At the HSE06 level, Pd4Ga in Cmmm shows a N(E) within ~0.2 eV of EF of 0.335 states/eV per atom, an arithmetic mean of the Voigt and Reuss shear moduli of 43.50 GPa, an E_Hill of 118.7 GPa, an isotropic Poisson ratio (VRH) of 0.364, a longitudinal sound velocity vl (polycrystalline) of 4.438 km s⁻¹ and a S-wave velocity of the polycrystalline material of 2.049 km s⁻¹.
According to PBEsol, VMnGa2 in F-43m has a N(E) within ~0.2 eV of EF of 0.179 states/eV per atom and an average Fermi velocity of 2.225 10⁵ m/s.
As measured, Ti (P63/mmc) has a plasma energy of 2.52 eV (Drude fit by eye to infrared optical constants). At the r2SCAN level, body-centered cubic titanium shows a N(E) within ~0.2 eV of EF of 2.217 states/eV per atom, an average Fermi velocity of 3.028 10⁵ m/s, a direction-averaged ωp of 5.961 eV and a (ρλ)_avg over directions of 4.773 10⁻¹⁶ Ω m².
According to r2SCAN, Ir4Ga3Ge in P4/mmm has a N(E) within ~0.2 eV of EF of 0.596 states/eV per atom.
According to LDA, W4GaC2As in P-6m2 has a N(E) within ~0.2 eV of EF of 0.537 states/eV per atom.
According to HISS, Sr2Pd3 in Immm has a N(E) within ~0.2 eV of EF of 0.275 states/eV per atom.
According to PBEsol+SOC, SnSiGe2 in R3m has a N(E) within ~0.2 eV of EF of 0.052 states/eV per atom.
At the BEEF-vdW level, NbRh4Al5 in P4/mmm (on the lattice of NbNi4Al5) shows a N(E) within ~0.2 eV of EF of 0.296 states/eV per atom.